Computed values

At the vdW-DF2 level, AgRuSc2C (#123) shows a volume of 17.4 Å³ per atom.
According to DD-r2SCANH, AlGa4P5 (#160) has a calculated band gap of 2.39 eV.
At the DFT (PBEsol) level, CsCl-type RuV shows an energy of formation of -0.22 eV per atom.
According to DFT (PBEsol), SnPtMgLi (#216) has an electron-phonon coupling constant λ of 0.324 and an electrons' mean free path at 300 K of 13.85 nm.
According to r2SCAN meta-GGA, Ca4SeS5 (Cm) (on the lattice of Ba4SeS5) has a lowest optical phonon at the zone centre (negative if imaginary) of -58.27 cm⁻¹ and a long-wavelength refractive index (mean over directions) of 2.261.
According to HSE06 hybrid DFT, W2N (ditungsten nitride) (#194) has a density of states within about 0.2 eV of the Fermi level of 0.389 states/eV per atom.
According to DFT (PBEsol), GaHf2 (#139) has an elastic Debye temperature of 245.7 K.
According to r2SCAN meta-GGA, AgAlTe2 (silver aluminum ditelluride) (#84) has a lowest optical phonon at the zone centre (negative if imaginary) of 24.69 cm⁻¹.
According to r2SCAN meta-GGA, YAgCuIn (F-43m) has an electron-phonon coupling constant λ of 0.401 and an electrons' mean free path at 300 K of 8.258 nm.
At the DFT-LDA level, ZnRhPtTi (#119) (lattice fixed to that of TiPtNiZn) shows a density of states within about 0.2 eV of the Fermi level of 0.408 states/eV per atom and a mean Fermi velocity of 5.731 10⁵ m/s.
At the r2SCAN meta-GGA level, Al2TiSi (#119) (lattice fixed to that of ZrAl2Si) (remark: doubtful) shows a Drude plasma energy (mean over directions) of 2.000 eV, a Drude plasma energy (along c) of 1.597 eV, a resistivity times mean free path, ρλ (mean over directions) of 40.74 10⁻¹⁶ Ω m² and a resistivity times mean free path, ρλ (along c) of 54.95 10⁻¹⁶ Ω m².
At the DFT (PBEsol) level, Hg2ZnMgO4 (#2) shows a volume of 13.1 Å³ per atom.
At the DFT (PBEsol) level, Co2AgTa (#123) (lattice fixed to that of TaAgAl2) shows a resistivity times mean free path, ρλ (in the basal plane) of 6.454 10⁻¹⁶ Ω m² and a resistivity times mean free path, ρλ (along c) of 12.99 10⁻¹⁶ Ω m².
According to r2SCAN meta-GGA, face-centered tetragonal indium metal (under uniaxial strain of -2% in the [001] direction) has a lattice constant a of 3.316 Å, a lattice constant c of 4.742 Å, a density of 7.314 g/cm³, a mean distance to the nearest neighbour of 3.316 Å, a shortest distance from In to its first shell of neighbours of 3.316 Å and a longest distance from In to its first shell of neighbours of 3.334 Å. In experiments on unstrained In (A6, I4/mmm), the density is 7.31 g/cm³ (298 K). In experiments on unstrained In (tetragonal, I4/mmm), a = 4.598 Å (298 K, face-centred cell).
At the PET-MAD-S 1.6 (machine-learned potential) level, La2Al2S (C2/m) shows a volume of 25.9 Å³ per atom.
At the DFT-LDA level, CoSrSi6 (#123) shows a calculated band gap of 0.00 eV.
According to HSE06 hybrid DFT, Sn2Si3Ge5 (#160) has a volume of 24.2 Å³ per atom.
According to PET-MAD-S 1.6 (machine-learned potential), ZrAuZn4 (P6/mmm) has a shear modulus (Hill average) of 48.33 GPa, a Young's modulus (Hill average) of 126.5 GPa, an elastic constant C11 of 186.0 GPa, an elastic constant C12 of 80.14 GPa, an elastic constant C13 of 71.47 GPa and an elastic constant C33 of 176.7 GPa.
According to r2SCAN meta-GGA, Cu2Ir3CoBa2 (#6) has a density of states within about 0.4 eV of the Fermi level of 0.428 states/eV per atom, a spin polarisation near the Fermi level of -11.57 %, a highest zone-centre vibration of the computed cell of 263.6 cm⁻¹, a largest spin moment on one atom of 1.939 μB and an energy of mixing from BaIr2Cu and BaCo2Cu in the R3m structure of -61.34 meV/atom.
According to HSE06+D3(BJ), As4S3 (tetraarsenic trisulfide) (#166) (1.5 GPa) has a volume of 19.0 Å³ per atom. Experimentally, As4S3 (Pnma) at ambient pressure has a volume of 26.08 Å³/atom (diffraction).
According to HISS, B4P2BiSb (P-4m2) has a calculated smallest direct gap of 1.293 eV, a hole mass (harmonic mean over directions) of 0.226 m_e, a shear modulus (Hill average) of 123.1 GPa, a Young's modulus (Hill average) of 284.2 GPa, an elastic constant C11 of 321.9 GPa and an elastic constant C12 of 18.72 GPa.
At the HSE06 hybrid DFT level, TiVInC (P-6m2) shows a volume of 14.0 Å³ per atom.
At the r2SCAN meta-GGA level, face-centered cubic gold (under biaxial strain of -3% in the (111) plane) shows a resistivity times mean free path, ρλ (in the basal plane) of 8.275 10⁻¹⁶ Ω m², a resistivity times mean free path, ρλ (along c) of 8.719 10⁻¹⁶ Ω m² and a mean in-plane stress, positive in tension of -6.188 GPa.
At the GW (G₀W₀@r2SCAN) level, Ge5SSe3Te (#160) shows a calculated band gap of 0.32 eV.